| crystal | symmetry | system | method | result | measured |
|---|---|---|---|---|---|
| Nb₂Co₃Ag | R3̄m, No. 166 | - | MACE-MPA-0 (machine-learned potential) | Voigt–Reuss–Hill shear modulus 53.99 GPa; E_Hill 147.4 GPa; elastic stiffness constant C11 321.0 GPa; elastic stiffness constant C12 182.2 GPa; elastic stiffness constant C13 140.7 GPa; elastic stiffness constant C33 179.3 GPa | - |
| Fe₃Co₂Ni | P3̄m1, No. 164 | - | MACE-MPA-0 (machine-learned potential) | Voigt–Reuss–Hill shear modulus 77.84 GPa; E_Hill 205.6 GPa; elastic stiffness constant C11 337.4 GPa; elastic stiffness constant C12 134.3 GPa; elastic stiffness constant C13 99.49 GPa; elastic stiffness constant C33 377.4 GPa | - |
| zincblende CdTe | - | - | DFT-r2SCAN | Voigt–Reuss–Hill shear modulus 14.43 GPa; E_Hill 38.74 GPa; elastic stiffness constant C11 52.49 GPa; elastic stiffness constant C12 35.29 GPa; elastic stiffness constant C44 20.41 GPa | shear modulus = 14.2 GPa, Young's modulus = 36.52 GPa (cubic), C11 = 53.5 GPa (cubic), C12 = 38.4 GPa (zincblende), C44 = 20.44 GPa (zincblende, 300 K) |
| B1 AlN | - | at 10 GPa | LAK | Voigt–Reuss–Hill shear modulus 277.0 GPa; E_Hill 645.0 GPa; relative enthalpy (H − H_wurtzite) 83.46 meV per atom | AlN (P63mc) at ambient pressure: shear modulus = 131 GPa (ceramic, average over several tests, plate impact tests); AlN (hexagonal, P63mc) at ambient pressure: Young's modulus = 345 GPa |
| rock-salt CaO | Fm-3m | - | DFT-r2SCAN | Voigt–Reuss–Hill shear modulus 82.11 GPa; E_Hill 199.7 GPa; elastic stiffness constant C11 234.6 GPa; elastic stiffness constant C12 58.39 GPa; elastic stiffness constant C44 78.35 GPa | shear modulus = 81 GPa (rock salt, 298 K, Hill average of single-crystal constants, ultrasonic pulse), Young's modulus = 181 GPa (polycrystal, 273 K), C11 = 220.5 GPa (lime, single crystal, 298 K), C12 = 60 GPa (lime, single crystal, 298 K), C44 = 80.32 GPa (rock salt, 298 K, sound velocities) |
| Pt₂NBr | P4̄m2, No. 115 | - | DFT-PBEsol | Voigt–Reuss–Hill shear modulus 19.13 GPa; E_Hill 54.87 GPa; elastic stiffness constant C11 185.2 GPa; elastic stiffness constant C12 79.96 GPa; elastic stiffness constant C13 127.2 GPa; elastic stiffness constant C33 261.2 GPa | - |
| NaLiTa₂O₆ | R32, No. 155 | - | MACE-MPA-0 (machine-learned potential) | Voigt–Reuss–Hill shear modulus 85.79 GPa; E_Hill 213.8 GPa; elastic stiffness constant C11 264.4 GPa; elastic stiffness constant C12 55.97 GPa; elastic stiffness constant C13 92.30 GPa; elastic stiffness constant C33 256.1 GPa | - |
| ZrMoN₂ | P3̄m1, No. 164 | - | PET-OMat-S (machine-learned potential) | Voigt–Reuss–Hill shear modulus 147.7 GPa; E_Hill 372.2 GPa; elastic stiffness constant C11 392.2 GPa; elastic stiffness constant C12 117.8 GPa; elastic stiffness constant C13 214.2 GPa; elastic stiffness constant C33 514.9 GPa | - |
| ordered Cd₀.₅Hg₀.₅Te | P3m1, No. 156 | - | PW91 | Voigt–Reuss–Hill shear modulus 13.52 GPa; E_Hill 36.34 GPa; elastic stiffness constant C11 60.11 GPa; elastic stiffness constant C12 32.92 GPa; elastic stiffness constant C13 25.33 GPa | - |
| ordered AlP₀.₇₅As₀.₂₅ | Pm, No. 6 | - | PET-OMat-S (machine-learned potential) | Voigt–Reuss–Hill shear modulus 44.75 GPa; E_Hill 112.9 GPa; Γ-point frequency of the computational cell's topmost phonon branch 431.7 cm⁻¹; energy relative to the ordered Amm2 structure -0.681 meV per atom | - |
| cubic BaZrO₃ | Pm3̄m, No. 221 | at 5 GPa | DFT-PBEsol | Voigt–Reuss–Hill shear modulus 107.2 GPa; E_Hill 269.4 GPa; elastic stiffness constant C11 365.6 GPa; elastic stiffness constant C12 94.34 GPa; elastic stiffness constant C44 91.51 GPa | BaZrO3 (Pm-3m) at ambient pressure: shear modulus = 97.2 GPa (polycrystal, 96% dense, 298 K), Young's modulus = 243 GPa |
| InFeO₃ | R32, No. 155 | - | SevenNet-0 (machine-learned potential) | Voigt–Reuss–Hill shear modulus 57.36 GPa; E_Hill 154.2 GPa; polycrystalline Poisson's ratio ν (Hill average) 0.344; longitudinal sound speed in the polycrystalline material 6.306 km s⁻¹; transverse elastic wave velocity in the polycrystal 3.073 km s⁻¹; θ_D from the mean sound velocity 449.5 K | - |
| ordered In₀.₅Al₀.₅Bi | R3̄m, No. 166 | - | MACE-MPA-0 (machine-learned potential) | Voigt–Reuss–Hill shear modulus 11.55 GPa; E_Hill 31.77 GPa; elastic stiffness constant C11 59.31 GPa; elastic stiffness constant C12 28.37 GPa; elastic stiffness constant C13 39.69 GPa; elastic stiffness constant C33 46.11 GPa | - |
| Sc₃In₂Al₃N₈ | Cm, No. 8 | Cm order with 67% unlike pairs | PET-OMAD-S+D3(BJ) (machine-learned potential) | Voigt–Reuss–Hill shear modulus 103.8 GPa; E_Hill 261.1 GPa; energy relative to the C2/m ordering with 33% unlike pairs 49.53 meV per atom; polycrystalline Poisson's ratio ν (Hill average) 0.258; longitudinal sound speed in the polycrystalline material 7.577 km s⁻¹; transverse elastic wave velocity in the polycrystal 4.327 km s⁻¹ | - |
| K₃BrI₂ | P4/mmm, No. 123 | - | PET-OMAD-S (machine-learned potential) | Voigt–Reuss–Hill shear modulus 6.44 GPa; E_Hill 16.92 GPa; elastic stiffness constant C11 36.13 GPa; elastic stiffness constant C12 4.40 GPa; elastic stiffness constant C13 4.56 GPa; elastic stiffness constant C33 36.30 GPa | - |
| CrMoN₂ | P3̄m1, No. 164 | - | PET-OMat-S (machine-learned potential) | Voigt–Reuss–Hill shear modulus 182.7 GPa; E_Hill 447.0 GPa; elastic stiffness constant C11 408.7 GPa; elastic stiffness constant C12 101.2 GPa; elastic stiffness constant C13 224.1 GPa; elastic stiffness constant C33 652.5 GPa | - |